| Compound | Space group | System | Functional | Remark | Result | measured |
|---|---|---|---|---|---|---|
| RhPtGa<sub>2</sub> | P4/mmm, No. 123 | - | DFT (PBEsol) | - | lowest q = 0 optical phonon frequency ν<sub>opt</sub> (minus sign if imaginary) 73.76 1/cm | - |
| Pb<sub>2</sub>ZrTiO<sub>6</sub> | Imm2, No. 44 | - | PBEsol+U | - | calculated minimum vertical band gap 2.780 eV | - |
| AlVAs<sub>2</sub>Br<sub>2</sub> | I-4m2, No. 119 | - | MACE-MPA-0 (machine-learned potential) | without LO-TO splitting | top zone-centre optical mode 294 1/cm | - |
| Sr<sub>3</sub>Ir<sub>2</sub>O<sub>7</sub> | Ccce, No. 68 | -1% strain applied along the [100] axis | DFT (r2SCAN) | - | average volume per atom 13 Å³ per atom | - |
| NaRuO<sub>2</sub> | R-3m, No. 166 | -4.5% strain applied along the [0001] axis | DFT (PBE) | - | magnetic moment 0.2 Bohr magnetons per atom | - |
| normal spinel MgGa<sub>2</sub>O<sub>4</sub> | - | - | DFT (r2SCAN) | doubtful: it includes the strain energy of another functional's geometry | ΔE<sub>f</sub> -2.4 eV/atom | - |
| AlB7As8 | Imm2 | - | PBE+D3(BJ) | doubtful: the gap is so narrow that the bands may be inverted | orientationally averaged effective hole mass (harmonic average) 0.368 m₀ | - |
| CoNiAl | P3m1, No. 156 | - | SCAN | - | calculated band gap 0.0 eV | - |
| CoAuGa<sub>2</sub>Al<sub>2</sub> | R-3m, No. 166 | - | MACE-MPA-0 (machine-learned potential) | - | elastic modulus C<sub>44</sub> 35.30 GPa | - |
| InLiZnS<sub>2</sub> | I-4m2, No. 119 | - | DFT (PBEsol) | without LO-TO splitting | top zone-centre optical mode 436 1/cm | - |
| orthorhombic BaF2 | Pnma | - | DFT (PBEsol) | doubtful | average volume per atom 17 Å³ per atom | BaF2 (Fm-3m): volume 19.86 Å³/atom (diffraction) |
| FeNiBP | Pm, No. 6 | - | DFT (LDA) | - | average volume per atom 9 Å³ per atom | - |
| Ag<sub>2</sub>GeO<sub>3</sub> | Cmc2<sub>1</sub>, No. 36 | - | DFT (PBEsol) | - | ΔE<sub>f</sub> -0.8 eV/atom | - |
| D022 NbAl3 | I4/mmm | - | PET-MAD-S 1.6 (machine-learned potential) | - | bulk modulus B 122 GPa | - |
| C40 VSi<sub>2</sub> | P6<sub>4</sub>22, No. 181 | -1.6% strain applied along the [11-20] axis | DFT (PBEsol) | - | average volume per atom 12 Å³ per atom | unstrained VSi2 (P6422): volume 12.82 Å³/atom (diffraction) |
| TiTaC | Imma, No. 74 | under biaxial strain of +2.25% in the (001) plane | DFT (PBEsol) | - | unit-cell parameter a 6.275 angstrom; cell length b 6.316 angstrom; length of lattice vector c 8.023 angstrom; mass density 10.06 g/cm^3; mean nearest-neighbor separation 2.099 angstrom; shortest Ti–X distance (X in the first shell) 2.096 angstrom | - |
| LiSbS<sub>2</sub> | P-3m1, No. 164 | - | DFT (PBE) | - | Debye temperature Θ<sub>D</sub> from the average sound velocity 288.8 K | - |
| Nb<sub>3</sub>W<sub>3</sub>C<sub>2</sub>N<sub>4</sub> | Cm, No. 8 | under biaxial strain of +2.25% in the (001) plane | DFT (PBE) | - | DOS near E<sub>F</sub> (about ±0.4 eV) 0.202 states/eV per atom; strain energy 21.20 meV/atom; ⟨σ<sub>∥</sub>⟩ (tension positive) 13.91 GPa | - |
| Cs<sub>3</sub>ZnBr<sub>5</sub> | I4/mcm, No. 140 | - | DFT (PBEsol) | - | electron effective mass 0.37 m₀ | - |
| 3C-Ag | - | - | DFT (r2SCAN) | - | mean carrier speed at the Fermi energy 14.68 10⁵ m/s; Voigt–Reuss–Hill shear modulus 29.74 GPa; Hill Young's modulus E<sub>H</sub> 81.48 GPa; elastic modulus C<sub>11</sub> 125.4 GPa; elastic modulus C<sub>12</sub> 93.86 GPa; elastic modulus C<sub>44</sub> 45.45 GPa | shear modulus 30.3 GPa (fcc), Young's modulus 78 GPa, C11 124 GPa (A1, single crystal, 298 K, adiabatic), C12 93 GPa (single crystal, 300 K), C44 43.7 GPa (single crystal, 293 K, isothermal) |
| pyrophanite (MnTiO<sub>3</sub>) | R-3, No. 148 | -4.5% biaxial strain in (0001), no Poisson relaxation | PET-OMat-S (machine-learned potential) | - | strain energy 66.34 meV/atom; ⟨σ<sub>∥</sub>⟩ (tension positive) -22.90 GPa | - |
| CaSrSn2O6 | Fm-3m | - | DFT (LDA) | - | calculated band gap 1.5 eV | - |
| Ti<sub>3</sub>Mo<sub>3</sub>C<sub>4</sub>Si<sub>2</sub> | P-3m1, No. 164 | - | r2SCAN+rVV10 | - | calculated band gap 0.0 eV | - |
| ordered ZnSe<sub>0.5</sub>Te<sub>0.5</sub> | P3m1, No. 156 | - | PBE0 | - | calculated band gap 1.8 eV | ZnSe0.5Te0.5 (alloy, F-43m): band gap 2.3 eV |
| BiTe | Fm-3m | +1.5% biaxial strain in the (110) plane, other dimensions held | PET-OMAD-S (machine-learned potential) | without LO-TO splitting | top zone-centre optical mode 100 1/cm | BiTe (P-3m1): highest zone-centre phonon 128 cm⁻¹ (film, Raman at room temperature) |
| wurtzite AlAs | P63mc | +1.5% biaxial strain in the (0001) plane | MACE-MPA-0+D3(BJ) (machine-learned potential) | - | average volume per atom 23 Å³ per atom | unstrained AlAs (F-43m): volume 22.67 Å³/atom (diffraction) |
| NaMgSb | P4/nmm, No. 129 | - | MACE-MPA-0 (machine-learned potential) | - | ΔE<sub>f</sub> -0.5 eV/atom | - |
| CaNiHg | Pnma, No. 62 | - | DFT (PBE) | - | magnetic moment 0.0 Bohr magnetons per atom | - |
| Sn<sub>3</sub>PtS<sub>8</sub> | R-3m, No. 166 | +1.6% biaxial strain in (0001), no Poisson relaxation | HSE06@PBE | doubtful: the step to a band edge, which was taken from another method's bands, may not hold here | calculated band gap 1.8 eV | - |
| SmPd2Ga2 | I4/mmm | -1.6% uniaxial strain parallel to [100] | DFT (PBE) | - | length of lattice vector c 10.93 angstrom; mass density 8.554 g/cm^3; mean nearest-neighbor separation 2.683 angstrom; shortest Pd–X distance (X in the first shell) 2.537 angstrom; first-shell Pd bond distance (max.) 2.546 angstrom; avg. transverse strain ε<sub>T</sub> 0.601 % | unstrained SmPd2Ga2 (I4/mmm): a = 4.217, c = 10.414 Å (298 K, diffraction) |
| Al2GaInN4 | P-6m2 | pressure: 6 GPa | r2SCAN+D3(BJ)-ATM+SOC | - | orientationally averaged effective hole mass (harmonic average) 0.595 m₀ | - |
| CuPt-ordered InAlP2 | R3m | +2.25% uniaxial strain along [11-20] | PET-OMat-S+D3(BJ) (machine-learned potential) | - | strain energy 3.308 meV/atom; stress along the uniaxial loading direction (positive for tension) 2.086 GPa | - |